Simulation summary

* C15 LaRu2 [Fd-3m]: PBE volume 19.1 Å³/atom; vs experiment: volume 19.05 Å³/atom (diffraction)
* LiNbB4 [#191]: r2SCAN density 4.26 g/cm³, cohesive energy 5.98 eV/atom, states at Fermi level 0.10 per eV per atom